Calculated properties

| compound | space group | system | method | remark | result | expt. |
|---|---|---|---|---|---|---|
| HfPtS₂Te₂ | - | freestanding sheet, +3% uniaxial strain in its plane, at right angles to a shortest lattice vector, other dimensions held | r2SCAN meta-GGA | doubtful | CBM depth below vacuum 4.53 eV | - |
| Ta₃RuCo₂Si₃ | Pmma | - | GGA-PBE | - | length of lattice vector a 11.20 Å; b-axis lattice constant 3.644 Å; lattice constant c 6.228 Å | - |
| GaSbAs₂ | R3m | on the lattice of GaAlAs2 | GGA-PBEsol | - | wavenumber of the lowest-lying optical phonon at the Brillouin zone centre (negative if imaginary) 38.68 1/cm | - |
| Ge₄OS₃ | Pm | -0.8% uniaxial strain along [010] | rev-vdW-DF2 | - | strain energy 0.269 meV per atom; σ (uniaxial, tension positive) -0.575 GPa | - |
| BaTiO₂S | Pmm2 | -2.4% biaxial strain in the (010) plane, other dimensions held | GGA-PBEsol | - | strain energy 13.77 meV per atom; mean in-plane stress σ_∥ (positive = tensile) -5.581 GPa | - |
| Mg2Pb3S4Se | Imm2 | +3% biaxial strain in the (001) plane, other dimensions held | GGA-PBEsol | - | conduction-band effective mass 0.24 m_0 | - |
| cubic aluminum monophosphide | - | at 3 GPa | PET-MAD-S 1.6 (machine-learned potential) | - | atomic volume 19.8 A^3/atom | - |
| ScInGa₂S₆ | P3̄m1 | - | GGA-PBEsol | without LO-TO splitting | highest-frequency Γ mode without LO–TO splitting 355 1/cm | - |
| lead niobate (PbNb₂O₆) | R3 | -1% biaxial strain in the (0001) plane | r2SCAN meta-GGA | doubtful | conduction-band effective mass 4.23 m_0 | - |
| CuGaW₂O₈ | P2 | +1.5% biaxial strain in the (100) plane, other dimensions held | GGA-PBEsol | - | strain energy 5.386 meV per atom; mean in-plane stress σ_∥ (positive = tensile) 5.735 GPa | - |
| La2Ag3Cu3Al4 | Amm2 | - | vdW-DF-C09 | - | E_form -0.33 eV/atom | - |
| LaTaO₂Te₂ | R3̄m | - | SevenNet-l3i5 (machine-learned potential) | - | atomic volume 20.8 A^3/atom | - |
| Pb3HfZrTiO9 | P3m1 | +1% biaxial strain in the (0001) plane | PET-MAD-S 1.6 (machine-learned potential) | - | strain energy 2.498 meV per atom; mean in-plane stress σ_∥ (positive = tensile) 2.858 GPa | - |
| Sn3CSi | R3m | - | PET-MAD-S 1.6 (machine-learned potential) | - | Hill-averaged shear modulus G_H 12.70 GPa; E_Hill 34.82 GPa; C11 77.94 GPa; C12 33.27 GPa; C13 28.56 GPa; C33 70.12 GPa | - |
| Al₂PBr | R3m | - | PBEsol+D3 | - | E_form -0.25 eV/atom | - |
| CaCu5-type YNi₅ | - | - | GGA-PBEsol | - | mean density of states in a window of roughly ±0.2 eV centred on E_F 1.036 states/eV per atom; spin polarization near E_F -21.63 %; maximum spin magnetic moment on a single atom 0.371 μ_B | - |
| Ni4SiGe3 | Pm | at 1.5 GPa | GGA-PBE | - | atomic volume 13.3 A^3/atom | - |
| ilmenite-type MnNiO₃ | - | -1.6% biaxial strain in the (11-20) plane | GGA-PBEsol | - | maximum spin magnetic moment on a single atom 2.415 μ_B; strain energy 5.841 meV per atom; mean in-plane stress σ_∥ (positive = tensile) -6.254 GPa | unstrained MnNiO3 (R-3): ordered moment = 2.2 μB (for Mn, neutron diffraction) |
| LiBiO2 | P4mm | - | revPBE+D3(BJ) | - | atomic volume 13.5 A^3/atom | LiBiO2 (Ibam): volume = 14.51 Å³/atom (diffraction) |
| ordered Hf₀.₂₅Zr₀.₇₅Se₂ | P4̄3m | - | GGA-PBEsol | - | mass per unit volume 6.473 g/cm³; mean nearest-neighbour (NN) spacing 2.657 Å; length of lattice vector a 6.527 Å; mean Se-site bond distance (CN = 2) 2.732 Å | - |
| TiTaAl₄ | Imma | -1.5% uniaxial strain along [010] | MACE-MPA-0 (machine-learned potential) | - | atomic volume 15.8 A^3/atom | - |
| YSc₂AlN₄ | I4̄m2 | +0.75% uniaxial strain along [100] | SevenNet-0+D3(BJ) (machine-learned potential) | - | atomic volume 11.6 A^3/atom | - |
| SnGeO4 | P2/c | +1% biaxial strain in the (001) plane | SCAN | - | conduction-band effective mass 0.18 m_0 | - |
| AuGaBi₂ | P4/mmm | - | r2SCAN+SOC | - | mean density of states in a window of roughly ±0.2 eV centred on E_F 0.514 states/eV per atom; ⟨v_F⟩ 7.305 10⁵ m/s | - |
| Ga₃AlN₃Sb | P3m1 | - | GGA-PBE | - | atomic volume 15.5 A^3/atom | - |
| copper scandium oxide (CuScO₂) | R3m | - | SevenNet-0 (machine-learned potential) | - | atomic volume 13.3 A^3/atom | CuScO2 (P63/mmc): volume = 12.77 Å³/atom (100 K, diffraction) |
| Nd2Li3Ag | R-3m | - | GGA-PBEsol | - | E_form 0.01 eV/atom | - |
| zinc blende beryllium monoxide | - | - | PBE0 | - | theoretical min. direct gap 10.02 eV | BeO (P63mc): band gap = 10.6 eV |
| Si₃C | P3m1 | at 3 GPa | GFN1-xTB (tight binding) | - | atomic volume 15.9 A^3/atom | - |
| TaWCo₆ | P4/mmm | on the lattice of TaWRu6 | r2SCAN meta-GGA | - | mean density of states in a window of roughly ±0.2 eV centred on E_F 1.395 states/eV per atom; spin polarization near E_F 14.69 %; maximum spin magnetic moment on a single atom 1.825 μ_B | - |
| theta-aluminum(III) oxide | - | - | HSE06@PBE | - | theoretical min. direct gap 6.580 eV | Al2O3 (hR10, R-3c): band gap = 8.7 eV (ceramic, >99% purity) |
| Y₂Sc₃N₅ | I4/mmm | - | r2SCAN meta-GGA | - | wavenumber of the lowest-lying optical phonon at the Brillouin zone centre (negative if imaginary) 126.6 1/cm | - |